DFT results

compound	symmetry	system	theory	remark	mean atomic volume [Å³/atom]	measured
CsSnClBr2	Pmmm, no. 47	-	DFT-PBEsol	-	35	-
InGaAl2N4	P3m1	1 + 1 superlattice	DFT (LDA)	-	12	-
Ba2TeSe	P4/nmm	2 + 2 superlattice	DFT-PBEsol	-	39	-
Rb4KNaAu2O2	P4/mmm, no. 123	2 + 2 superlattice	SevenNet-l3i5 (machine-learned potential)	-	32	-
CrNiAs	Pmm2, no. 25	-	PET-OMat-S (machine-learned potential)	-	14	CrNiAs (P-62m): volume 13.09 Å³/atom (diffraction)
Ga2AlBP4	Pm	-	DFT-PBE	-	18	-
WMoS2TeSe	P3m1	1 + 1 superlattice	PET-MAD-S 1.6+D3(BJ) (machine-learned potential)	-	20	-
HfZrCN	P3m1, no. 156	3 + 3 superlattice	DFT-PBE	-	12	-
InAlGaN3	Pmm2	1 + 1 superlattice	DFT-PBEsol	-	12	-
Sc2AlGaN4	P4/mmm	3 + 3 superlattice	SevenNet-0 (machine-learned potential)	-	10	-
wurtzite mercury telluride	-	-	PBE+D3	doubtful	35	HgTe (F-43m): volume 33.85 Å³/atom (diffraction)
PbSiGe2	P3m1, no. 156	-	PET-OMAD-S (machine-learned potential)	-	26	-